With DFT-r2SCAN, we obtain for Al1 B6 O18 Sc1 Sr6 (space group R-3, no. 148) a calculated density of 4.19 g/cm^3, an E_compound − E_competing phases of -17 meV atom⁻¹ and a cohesive energy Ec of 6.48 eV per atom.

With DFT-r2SCAN, we obtain for Al4 Cu6 Mg3 Se16 Zn4 (space group P1, no. 1) a calculated band gap Eg of 1.1 eV.

Calculations on ordered In0.2Ga0.7Al0.1As (space group P1, no. 1) with the study of doping limits (r²SCAN+rVV10, against HSE06's band edges) yield a p-type pinning level E_pin − E_VBM of -0.86 eV.

Calculations on ordered Ge0.125Si0.875 (space group R-3m, no. 166) with the study of doping limits (r²SCAN, against HSE06's band edges) yield an n-type Fermi-level pinning position below the conduction band edge of -1.20 eV and a p-type pinning level E_pin − E_VBM of -1.44 eV.

With DFT-r2SCAN, we obtain for Bi1 S6 Sc2 Y1 (space group R3, no. 146) a calculated density of 4.10 g/cm^3, an E_compound − E_competing phases of 46 meV atom⁻¹ and a cohesive energy Ec of 4.99 eV per atom.

Calculations on ordered In0.2Al0.8N(110) (space group Cmc2_1, no. 36) with DFT-r2SCAN yield an E_surf of 2.2 J/m².

Calculations on hafnium germanate (space group C2, no. 5) with DFT-r2SCAN yield a bulk modulus B0 of 223 GPa. Measurements on HfGeO4 (I41/a) find a bulk modulus of 242 GPa (high-pressure angle-dispersive powder X-ray diffraction).

With DFT-r2SCAN, we obtain for ordered Ge0.5Si0.5 (space group P-3m1, no. 164) a cell volume per atom of 21 A^3/atom.

With DFT-r2SCAN, we obtain for Co2 N1 Pt2 (space group I4/mmm, no. 139) a net spin moment of 0.8 μB/atom.

Calculations on N2 O1 Sr1 Zr2 (space group P-3m1, no. 164) with DFT-r2SCAN yield a shear modulus μ of 106 GPa and a Young's modulus of 263 GPa.

With HSE06+D3, we obtain for MgBeSiC2 (space group P3m1) an enthalpy of formation of -0.2 eV per atom.

With DFT-HSE06, we obtain for Ge11 Hf1 S24 (space group P2, no. 3) a calculated band gap Eg of 3.0 eV.

With DFT-r2SCAN, we obtain for Al1 Co4 Fe6 Mn1(102) (space group P4/nmm, no. 129) an E_surf of 2.8 J/m².

Calculations on As1 B4 Ta3 (space group P-6m2, no. 187) with DFT-r2SCAN yield a bulk modulus B0 of 272 GPa.

Calculations on Ac1 As2 Cu1 (space group Imm2, no. 44) with r²SCAN+rVV10 yield a cell volume per atom of 22 A^3/atom.

Calculations on Cs2LiScCl6 (space group Fm-3m) with r²SCAN+rVV10 yield a cell volume per atom of 26 A^3/atom. Measurements on Cs2LiScCl6 (R-3m) find a volume of 27.66 Å³/atom (diffraction).

Calculations on Co1 Cu6 Ga8 (space group Pm-3m, no. 221) with DFT-r2SCAN yield a calculated band gap Eg of 0.0 eV.

Calculations on As2 S2 Se1(40-1) (space group C2/m, no. 12) with r²SCAN+rVV10 yield an E_surf of 0.3 J/m².

Calculations on CaCu5RuV6O23 (space group P21) with r²SCAN+U+rVV10 yield an enthalpy of formation of -1.8 eV per atom.

Calculations on Cl1 Mg2 P1 (space group I-42d, no. 122) with DFT-r2SCAN yield a calculated density of 1.92 g/cm^3, an E_compound − E_competing phases of 196 meV atom⁻¹ and a cohesive energy Ec of 3.16 eV per atom.

Calculations on a neutral vacancy on the O sublattice (VO) in Al1 Co1 O4 Sc1 (space group P2/m, no. 10) (O-rich growth conditions) with r²SCAN+U yield an E_f of 5.3 eV.

With DFT (LDA), we obtain for Cu2 Ir9 Pt12 Zn4 (space group P-31m, no. 162) a bulk modulus B0 of 299 GPa.

Calculations on a P substitutional on S (PS) in Al1 Cd2 Li1 Mg1 S6 Zn1 (space group P1, no. 1) with the study of a defect (r²SCAN+rVV10, along one configuration coordinate) yield a RT width of the acceptor PL band of 0.34 eV and a HR factor of the defect of 11.3.

Calculations on Co2 Sc1 Si2 Zr1(10-1) (space group P2_1/m, no. 11) with DFT-r2SCAN yield a workfunction of 3.4 eV.

Calculations on Y3Bi(CN2)6 (space group R3) with DFT-HSE06 yield a calculated Eg (direct) of 4.38 eV.

Calculations on Hf5 Sb4(11-22) (space group P6_3/mcm, no. 193) with DFT-r2SCAN yield a workfunction of 3.9 eV.

With DFT-HSE06, we obtain for CaAuSb (space group F-43m) a calculated band gap Eg of 0.0 eV.

With r²SCAN+rVV10, we obtain for As1 Ca1 Pd1 (space group Pnma, no. 62) a calculated density of 6.31 g/cm^3, an E_compound − E_competing phases of -25 meV atom⁻¹, a cohesive energy Ec of 4.29 eV per atom and a total DOS at the Fermi energy of 0.46 per eV per atom.

With vdW-DF3-opt2, we obtain for P2 S39 Se40 Si39 (space group P1, no. 1) a calculated density of 3.15 g/cm^3 and an E_compound − E_competing phases of 18 meV atom⁻¹.

Calculations on Cr2 Mo2 O12 W1(100) (space group Pbcn, no. 60) (slab: large) with the study of adsorption in HSE06 (starting from r²SCAN's structures) yield a HSE06 adsorption energy of OH of 1.29 eV.

Calculations on C3 N1 Re6 (space group P-6m2, no. 187) with DFT-r2SCAN yield a shear modulus μ of 249 GPa and a Young's modulus of 622 GPa.

Calculations on cadmium germanium arsenide (space group Pna2_1, no. 33) with DFT-r2SCAN yield a calculated density of 5.50 g/cm^3, an E_compound − E_competing phases of 6 meV atom⁻¹ and a cohesive energy Ec of 2.82 eV per atom. In experiments on CdGeAs2 (chalcopyrite, I-42d), the density is 5.6 g/cm³ (298 K, crystalline).